Calculated properties

Nb2O5 [Pmm2]; PBEsol; hole mass (harmonic mean over directions) 1.923 m_e
κ-Fe$_3$AlC [#221]; PBE; net moment 0.6 μB per atom
ReSTe [#160], +1% (0001) biaxial strain; r²SCAN+D3(BJ); strain normal to the (0001) plane -1.063 %
GaCBr [#164]; rev-vdW-DF2; density of states within about 0.2 eV of the Fermi level 0.139 states/eV per atom
HfSSe [#156]; HSE06; calculated smallest direct gap 2.391 eV
diplatinum silicide [#194]; r²SCAN+rVV10; volume 15 Å³ per atom [measured: Pt2Si (I4/mmm): volume 15.49 Å³/atom (diffraction)]
Ca$_2$ZrTiO$_6$ [#225]; AM05 (remark: doubtful: it includes the strain energy of another functional's geometry); energy of formation -3.2 eV per atom
InGaS$_2$, two-dimensional (2D) nanosheet; PBE0@PBE; calculated smallest direct gap 3.495 eV